Calculated properties

Measurements on MnSO4 (Cmcm) find an ordered moment of 4.8 μB (for Mn, 4.2 K, neutron powder diffraction). According to r2SCAN+rVV10, α-MnSO4 has a largest on-site spin moment of 4.587 μB.
According to revTPSS, a thin (110)-oriented layer of InAs (~9 Å thick) has a CBM depth below vacuum of 3.94 eV.
According to LDA, ordered Ga0.5Al0.5P0.75As0.25(11-20) surface (space group R3m, no. 160) (5.9 Å thin film) has an E_vac − E_VBM of 5.61 eV.
According to PBEsol, substitutional P in Si (space group R-3m, no. 166) (doped with 12.5% phosphorus and biaxially strained by -2% in the (111) plane) has a unit cell dimension a of 3.766 Å, a unit-cell edge length c of 9.422 Å, a ⟨d_NN⟩ (dopant site, 4-fold coordination) of 2.327 Å and a per-atom volume change ΔV/V_0 of -0.880 %.
According to PET-OMat-S (machine-learned potential), the (010) surface of InSb (space group Pmmn) (15.0 Å film) has a specific surface energy of 0.26 J m-2.
At the r2SCAN level, NaLi3Nb4O12 (space group C2) shows a mass density of 4.163 g/cc, an average nearest-neighbor distance of 1.936 Å, a unit cell dimension a of 5.303 Å, a cell parameter along the b axis of 9.138 Å, a unit-cell edge length c of 10.09 Å and an angle β between the conventional lattice vectors a and c of 97.58 degrees.
At the Stillinger-Weber (force field) level, a sheet of WSeS shows a highest phonon frequency at q = 0 for the cell used in the calculation of 475.1 cm⁻¹.
In experiments on LiSi2N3 (Cmc21), a = 9.213, b = 5.298, c = 4.78 Å (293 K, powder XRD, on the paper's own axes). At the PBEsol level, LiSi2N3 (space group Cmc21) shows a mass density of 2.997 g/cc, an average nearest-neighbor distance of 1.771 Å, a unit cell dimension a of 9.223 Å, a cell parameter along the b axis of 5.288 Å, a unit-cell edge length c of 4.778 Å and an avg. distance from Li to its 5 NNs of 2.252 Å.
At the PBE level, PdAuSn8(010) surface (space group C222, no. 21) (5.9 Å thin film) (remark: doubtful) shows a density of states within about 0.2 eV of the Fermi energy of 0.201 states/eV per atom.
According to PBEsol, the (110) surface of CoSi2 (space group P4/mmm) (3.8 Å film) has a specific surface energy of 1.68 J m-2.
According to LDA, Hg substituting for Ga (site 2 of 4) in Ga4AlAs5 (space group Cm) (1 in 12) has a computed HOMO-LUMO gap of 0.000 eV.
At the rev-vdW-DF2 level, a neutral W-on-Si antisite (3-fold site) in WRuSi (space group P31m, no. 157) (27-atom supercell, elemental reference states) (remark: doubtful: it includes the strain energy of another functional's geometry) shows a defect formation energy of 2.20 eV.